chromium(III) telluride [R-3] by PBEsol -> volume 24 Å³ per atom [measured: Cr2Te3 (P-31c): volume = 24.27 Å³/atom (diffraction)]
CuAsN2 [I-42d] by PBEsol+D3 -> volume 11 Å³ per atom